Computed values

formula	space group	case	functional	remark	result	observed
galena (PbS)	Fm-3m	(001) plane strained biaxially by +0.75%	PET-OMat-S (machine-learned potential)	without LO-TO splitting	highest-frequency Γ mode without LO–TO splitting 44 1/cm	unstrained PbS (Fm-3m): highest zone-centre phonon 65.04 cm⁻¹ (300 K, zone-centre TO phonon)
ordered Mg0.5Cd0.25Zn0.25O	P3m1	P3m1 ordered phase, 30% dissimilar pairs	MACE-MPA-0 (machine-learned potential)	-	enthalpy of formation -2.03 eV atom⁻¹	-
W2TiRuO8	Pm	(001) plane strained biaxially by +1%	GGA-PBE	-	average volume per atom 11.2 A^3/atom	-
Au3Cu3Sn5Bi	P3m1	(0001) plane strained biaxially by +1.6%	PET-OMAD-S (machine-learned potential)	-	energy difference ΔE with respect to the unstrained lattice 4.385 meV/atom; mean in-plane stress σ∥ (positive = tensile) 2.077 GPa	-